Calculations on AgCl (silver chloride) in R3m with HSE06 yield a calculated widest DOS gap near the Fermi level EF of 2.765 eV and a calculated occupied-unoccupied gap of 2.765 eV. When AgCl (Fm-3m) is measured, the band gap is 3.0 eV.

With r2SCAN, we obtain for a vanadium-on-Sc substitution in wolframite-type ScTaO4 (1 of 4 replaced) (remark: doubtful) a calculated widest DOS gap near the Fermi level EF of 1.972 eV.

Calculations on a Zr-on-Ti substitution in half-Heusler TiRhSb (1 of 8 replaced) with RS-DDH yield a calculated widest DOS gap near the Fermi level EF of 1.160 eV and a calculated occupied-unoccupied gap of 1.160 eV.

Calculations on a Br-on-I substitution in ICl in Cmcm (1 of 16 replaced) with DD-r²SCANH yield a calculated widest DOS gap near the Fermi level EF of 3.064 eV and a calculated occupied-unoccupied gap of 3.064 eV.

Calculations on a S-on-Cl substitution (site 3 of 3) in a sheet of VNICl3 (5.56% S-doped) with optPBE-vdW (remark: doubtful) yield a calculated widest DOS gap near the Fermi level EF of 0.621 eV.

Calculations on RhAsP in P1 with HSE06 yield a calculated widest DOS gap near the Fermi level EF of 0.860 eV and a calculated occupied-unoccupied gap of 0.860 eV.

Calculations on FrTl3I4 (francium thallium iodide) in Cmmm with HSE12 yield a calculated widest DOS gap near the Fermi level EF of 3.453 eV and a calculated occupied-unoccupied gap of 3.453 eV.

Calculations on a Na-on-Sr substitution (4-fold site) in SrHfO3 (strontium hafnium oxide) in Cmcm (25% Na-doped) with DD-PBE0 (remark: doubtful: the moment doesn't fit the electron count, so bands are partly filled on this k-mesh) yield a calculated widest DOS gap near the Fermi level EF of 5.172 eV, a calculated occupied-unoccupied gap of 0.000 eV, a cell spin magnetic moment of 0.500 μ_B and a largest atomic spin magnetic moment of 0.131 μ_B. Experiment gives undoped SrHfO3 (cubic perovskite, Pm-3m) a band gap of 6.1 eV.

Calculations on Y substituting for Mg (4-fold site) in Mg2SiO4 in Cmc21 (1 in 12) with r²SCAN+SOC yield a calculated widest DOS gap near the Fermi level EF of 5.306 eV and a calculated occupied-unoccupied gap of 0.000 eV. Measurements on undoped Mg2SiO4 (forsterite, Pnma) find a band gap of 8.7 eV (300 K, normal-incidence specular reflectance).

With HSE06, we obtain for an Ag-on-Mg substitution in double perovskite MgLa2GeO6 (1 of 4 replaced) a calculated widest DOS gap near the Fermi level EF of 3.641 eV, a calculated occupied-unoccupied gap of 1.280 eV, a cell spin magnetic moment of 1 μ_B and a largest atomic spin magnetic moment of 0.525 μ_B.

Calculations on Zn3S2Se in Cmc21 with LDA yield a calculated widest DOS gap near the Fermi level EF of 1.635 eV and a calculated occupied-unoccupied gap of 1.635 eV.

With mTASK, we obtain for Ca substituting for Sr in SrSiO3 in Pm-3m (1 in 8) a calculated widest DOS gap near the Fermi level EF of 5.569 eV and a calculated occupied-unoccupied gap of 5.569 eV.

With B3LYP, we obtain for a neutral vacancy on the Te sublattice in Mo2SSe2Te in P3m1 (24-atom supercell) a calculated widest DOS gap near the Fermi level EF of 1.413 eV and a calculated occupied-unoccupied gap of 1.413 eV.

Calculations on In7P6As in Cm with DD-r²SCANH yield a calculated widest DOS gap near the Fermi level EF of 1.310 eV and a calculated occupied-unoccupied gap of 1.310 eV.

With DD-RSH-CAM, we obtain for Mo3S5Se in P3m1 a calculated widest DOS gap near the Fermi level EF of 1.049 eV and a calculated occupied-unoccupied gap of 1.049 eV.

Calculations on a neutral vacancy on the Se sublattice in Pb7S5Se2 in R-3m (42-atom supercell) with HISS yield a calculated widest DOS gap near the Fermi level EF of 0.705 eV and a calculated occupied-unoccupied gap of 0.705 eV.

Calculations on a neutral Mo vacancy (site 2 of 2) in MoNCl3 in P-1 (40-atom cell) with LDA yield a calculated widest DOS gap near the Fermi level EF of 0.882 eV and a calculated occupied-unoccupied gap of 0.882 eV.

With DD-RSH-CAM, we obtain for a neutral vacancy on the Se sublattice (site 2 of 4) in Ga8TeSe4S3 in P3m1 (48-atom supercell) a calculated widest DOS gap near the Fermi level EF of 0.563 eV and a calculated occupied-unoccupied gap of 0.563 eV.

Calculations on Sn substituting for In (site 1 of 5) in In5Ga3Te2Se6 in P1 (1 in 10) with HSE06+D3(BJ) yield a calculated widest DOS gap near the Fermi level EF of 0.669 eV and a calculated occupied-unoccupied gap of 0.000 eV.

Calculations on K2PbZrSe4 (potassium lead zirconium selenide) in P2/m with HSEsol yield a calculated widest DOS gap near the Fermi level EF of 0.954 eV and a calculated occupied-unoccupied gap of 0.954 eV.

Calculations on a neutral In antisite on the Ga site (next to 3 As and 1 P) in In2GaP2As in Cm (36-atom supercell) with B3PW91 yield a calculated widest DOS gap near the Fermi level EF of 1.583 eV and a calculated occupied-unoccupied gap of 1.583 eV.

Calculations on Ga7As5Sb2 in Imm2 with PBE0-1/3+SOC yield a calculated widest DOS gap near the Fermi level EF of 1.672 eV and a calculated occupied-unoccupied gap of 1.672 eV.

Calculations on MgTlF3 fluoroperovskite with HSE06 yield a calculated widest DOS gap near the Fermi level EF of 5.257 eV and a calculated occupied-unoccupied gap of 5.257 eV.

With HSE06, we obtain for AgTlGeF6 in P312 a calculated widest DOS gap near the Fermi level EF of 5.169 eV and a calculated occupied-unoccupied gap of 5.169 eV.